Simulation summary

Formula  Space group  Case  Method  Result  measured
CO$_2$ phase III  -  +2.25% biaxial strain in the (010) plane, other dimensions held  rVV10  E(ε) − E(0) 0.935 meV per atom; mean biaxial stress (tension positive) 0.442 GPa  -
tetragonal Co$_2$PdGeSi$_2$  P4/mmm, tetragonal  at 6 GPa  GGA-PBEsol  electronic density of states near the Fermi level (within about 0.2 eV) 0.653 states/eV per atom; degree of spin polarisation around E$_F$ -35.24 %; largest atomic spin magnetic moment 0.469 μ_B  -
triclinic PdPtNi$_2$Si$_4$  P1, triclinic  P1 order with 33% unlike pairs  MACE-MPA-0 (machine-learned potential)  volume 13.5 Å3/atom  -
rhombohedral Cd$_2$Be$_5$S$_7$  R3m, rhombohedral  -  r²SCAN  direction-averaged hole mass m$_h$ (harmonic mean) 0.779 m_0  -
Ti2TaNbNi2Ge10  I4/mmm  -  optB86b-vdW  electronic density of states near the Fermi level (within about 0.4 eV) 0.504 states/eV per atom  -
tetragonal NpCu$_4$Al$_8$  I4/mmm, tetragonal  +4.5% biaxial strain in the (001) plane  DFT-LDA  electronic density of states near the Fermi level (within about 0.4 eV) 0.743 states/eV per atom; degree of spin polarisation around E$_F$ 54.17 %  -
rhombohedral CH$_6$BF$_4$N$_3$  R3m, rhombohedral  -  HSE06+D3  theoretical band gap E$_g$ 7.45 eV  optical gap 6.42 eV (UV transmission cut-off edge)
Ta2Se3  P21/m  +0.5% uniaxial strain along [100]  optB88-vdW  electronic density of states near the Fermi level (within about 0.2 eV) 0.434 states/eV per atom  -